{"compound": "hexagonal BaCa2In6O12", "space_group": "P-6", "method": "DFT (r2SCAN)", "average volume per atom [Å3/atom]": 13.2}
{"compound": "monoclinic Cu2CdGeTeSe3", "space_group": "Cm", "method": "r²SCAN+rVV10", "average volume per atom [Å3/atom]": 24.0}
{"compound": "monoclinic SiSe2", "space_group": "P21/c", "method": "r²SCAN+rVV10", "average volume per atom [Å3/atom]": 26.6, "experimental value": "SiSe2 (Ibam): volume 28.28 Å³/atom (diffraction)"}
{"compound": "YRhTe", "space_group": "F-43m", "method": "DFT (r2SCAN)", "average volume per atom [Å3/atom]": 22.9}
{"compound": "orthorhombic BaSbO2Cl", "space_group": "Cmcm", "method": "DFT (r2SCAN)", "average volume per atom [Å3/atom]": 21.1, "experimental value": "volume 20.63 Å³/atom (diffraction)"}
{"compound": "orthorhombic LiSi2N3", "space_group": "Cmc21", "method": "DFT (r2SCAN)", "average volume per atom [Å3/atom]": 9.7}
{"compound": "rhombohedral Sr3DyRhO6", "space_group": "R-3c", "method": "DFT (r2SCAN)", "average volume per atom [Å3/atom]": 14.2}
{"compound": "triclinic CsSnSe2S", "space_group": "P-1", "method": "r²SCAN+rVV10", "average volume per atom [Å3/atom]": 31.9}
{"compound": "monoclinic BaAgAuGeS4", "space_group": "C2", "method": "r²SCAN+rVV10", "average volume per atom [Å3/atom]": 24.0}
{"compound": "NiS3O9", "space_group": "Cc", "method": "r²SCAN+U", "average volume per atom [Å3/atom]": 13.9}
{"compound": "double perovskite Ca2ScNbO6", "method": "DFT (r2SCAN)", "average volume per atom [Å3/atom]": 12.2}
{"compound": "orthorhombic NaCaAsO4", "space_group": "Pnma", "method": "DFT (r2SCAN)", "average volume per atom [Å3/atom]": 14.2, "experimental value": "volume 14.32 Å³/atom (173 K, diffraction)"}
{"compound": "fluorite-type ScH2", "space_group": "Fm-3m", "method": "DFT (r2SCAN)", "average volume per atom [Å3/atom]": 9.0, "experimental value": "volume 9.12 Å³/atom (diffraction)"}
{"compound": "tetragonal KCu2Se2", "space_group": "I4/mmm", "method": "DFT (r2SCAN)", "average volume per atom [Å3/atom]": 21.4, "experimental value": "KCu2Se2 (Fmmm): volume 21.91 Å³/atom (diffraction)"}
{"compound": "orthorhombic CuCN2", "space_group": "Cmcm", "method": "r²SCAN+rVV10", "average volume per atom [Å3/atom]": 10.6, "experimental value": "volume 10.86 Å³/atom (diffraction)"}
{"compound": "tetragonal Sr4As2O", "space_group": "I4/mmm", "method": "r²SCAN+rVV10", "average volume per atom [Å3/atom]": 27.1}